Calculated properties

Cd on the Sn site (Cd_Sn) in SnMn3Ge2 in No. 191 (1-in-6 replacement) was studied in PBEsol, where its electronic density of states near the Fermi level (within about 0.4 eV) equals 0.704 states/eV per atom, its spin polarization near the Fermi level equals -9.71 %, its net μ_spin per cell equals 35.12 Bohr magnetons and its maximum atom-resolved spin moment equals 2.095 Bohr magnetons.
Within GAM, Ni2VSi3 in No. 160 is found to have an electronic density of states near the Fermi level (within about 0.4 eV) of 0.559 states/eV per atom.
A neutral Sr vacancy (next to 4 Ag and 3 Ga) in Sr2AgGa in P21/m (32-atom cell, from the pure elements) was studied in SG4 (remark: doubtful: it includes the strain energy of another functional's geometry), where its E_f equals 2.10 eV.
Within r2SCAN+SOC, PtMo2Ti3 (110) in No. 123 (4.4 Å slab) (remark: doubtful: it includes the strain energy of another functional's geometry) is found to have a surface energy γ of 2.29 J/m^2.
Within HSE06, AuAgCs2Te2 (11-20) in No. 187 (9.5 Å slab) is found to have a theoretical minimum direct band gap of 2.558 eV.
Within DD-RSH-CAM, YPO4 in No. 180 is found to have a theoretical energy band gap of 9.26 eV. Experimentally, YPO4 (I41/amd) has an optical gap of 8.55 eV (powder, 7 K, exciton peak in VUV luminescence excitation spectrum).
A neutral Hf vacancy defect (Vac_Hf) in HfSrO3 in No. 167 (30-atom supercell) was studied in r2SCANh, where its net μ_spin per cell equals 4 Bohr magnetons.
Within HISS+SOC, a (010) film of Al2Cu (about 8 Å thick ({110} on the underlying cubic axes), with Co for the outermost Cu) is found to have an electron work function of 4.29 eV.